Within GGA-PBE, C2 Nb1 Si1 [No. 156] (biaxially strained by +2% in the (0001) plane) is found to have a calculated bandgap energy of 0.00 eV.

Experimentally, unstrained LaAlO3 (R-3c) has a band gap of 5.6 eV (single crystal, optical measurement). cubic lanthanum aluminate [No. 221] (biaxially strained by +2.25% in the (001) plane) was studied in HSE06 hybrid DFT, where its calculated bandgap energy equals 4.48 eV.

As measured, Al0.75Ga0.25N (alloy, wurtzite, P63mc) has a band gap of 5.25 eV (film, 300 K, deep-UV photoluminescence). ordered Al₀.₇₅Ga₀.₂₅N [No. 221] was studied in HSE06@PBE, where its calculated bandgap energy equals 3.17 eV.

Within HSE06@PBE, ordered MoS₀.₂₅Se₁.₇₅ [No. 156] (biaxially strained by -0.5% in the (0001) plane) is found to have a calculated bandgap energy of 1.04 eV.

Within r2SCAN meta-GGA, ordered Mg₀.₅Cd₀.₅SnO₃ [No. 8] (-3% strain along [100], no Poisson relaxation) is found to have a calculated bandgap energy of 1.87 eV.

When PbHfO3 (perovskite, Pbam) is measured, the band gap is 3.4 eV (optical measurement). cubic perovskite lead hafnate was studied in WC, where its calculated bandgap energy equals 2.34 eV.

Within HSE06@PBE, Cd2 S3 Zn1 [No. 5] (biaxially strained by +1% in the (001) plane) is found to have a calculated bandgap energy of 2.29 eV.

Within HSE06 hybrid DFT, ordered Ba₀.₅Sr₀.₅ZrO₃ [No. 123] is found to have a calculated bandgap energy of 4.76 eV.

When WS2 (P63/mmc) is measured, the band gap is 1.3 eV (2H, bulk). Within PBEsol0, tungsten disulfide [No. 194] is found to have a calculated bandgap energy of 2.05 eV.

When CdS (greenockite, P63mc) is measured, the band gap is 2.4 eV. Within DFT-LDA, cadmium sulfide [No. 194] is found to have a calculated bandgap energy of 0.49 eV.

cubic perovskite cesium magnesium fluoride (biaxially strained by +2.4% in the (001) plane, cell otherwise fixed) was studied in GW (G0W0 from PBE), where its calculated bandgap energy equals 10.15 eV.

Within HSE06 hybrid DFT, Br1 C2 Sc3 [No. 164] is found to have a calculated bandgap energy of 1.32 eV.